Simulation summary

Y₂BiO₂ (I4/mmm)
functional: vdW-DF
volume: 21 Å³/atom

Nd₂Co₂Al (Immm)
functional: DFT (PBEsol)
remark: doubtful
net moment: 1.2 μB/atom

Nb₂Ir₃ (I4/mmm)
functional: r2SCAN meta-GGA
energy of formation: -0.4 eV/atom

W4Te3 (R-3m)
functional: vdW-DF-C09
density of states within about 0.4 eV of the Fermi level: 0.725 states/eV per atom

BaPbTi₂O₆ (Amm2), at a pressure of 20 GPa
functional: r2SCAN meta-GGA
volume: 11 Å³/atom

PbMnZnF₆ (P312)
functional: LDA+U
largest spin moment on one atom: 4.661 μB

Ba₂SrTi₃O₉ (Cm), under +4.5% shear between [001] and [100]
functional: r2SCAN meta-GGA
remark: doubtful
hole mass (harmonic mean over directions): 1.362 m_e

FeIr₂ (P2₁/m)
functional: PET-OMat-S (machine-learned potential)
energy of formation: 0.0 eV/atom

Ac₂OH₄ (R-3m)
functional: SevenNet-0 (machine-learned potential)
volume: 14 Å³/atom

Ba₂BiTaO₆ (Amm2)
functional: HSE06@PBE
computed band gap: 1.7 eV
lab value: Ba2BiTaO6 (R-3): band gap = 3.2 eV (film, 40 nm, optical absorption)

Ti₃Ru (Fm-3m), at a pressure of 5 GPa
functional: BEEF-vdW
density of states within about 0.2 eV of the Fermi level: 1.427 states/eV per atom
mean Fermi velocity: 3.015 10⁵ m/s
spin polarisation near the Fermi level: -13.94 %
largest spin moment on one atom: 0.911 μB

HfTi₂PdNi₃As₄ (Pm)
functional: r2SCAN meta-GGA
volume: 16 Å³/atom